Ti₂HgPbO₆ (space group R3) | DFT-r2SCAN | volume 11.9 Å³ per atom
Ca2Y3N4 (space group R-3m) | DFT-PBEsol | volume 17.0 Å³ per atom
Mo₃TiCs₂O₁₂ (space group P321) | DFT-r2SCAN | volume 21.4 Å³ per atom
Li₃GeAs₃Te₇ (space group P1) | DFT-r2SCAN | volume 27.5 Å³ per atom
Be2SiO4 (space group I-42d) | DFT-r2SCAN | volume 8.1 Å³ per atom [experiment: Be2SiO4 (R-3): volume 8.85 Å³/atom (diffraction)]
BeMgO₂ (space group I4̄2d) | r²SCAN+rVV10 | volume 9.0 Å³ per atom
Bi₄Na₉Rb₃ (space group Pm3̄m) | r²SCAN+rVV10 | volume 30.3 Å³ per atom
ULi₃O₃N (space group P6₃/mmc) | DFT-r2SCAN | volume 11.6 Å³ per atom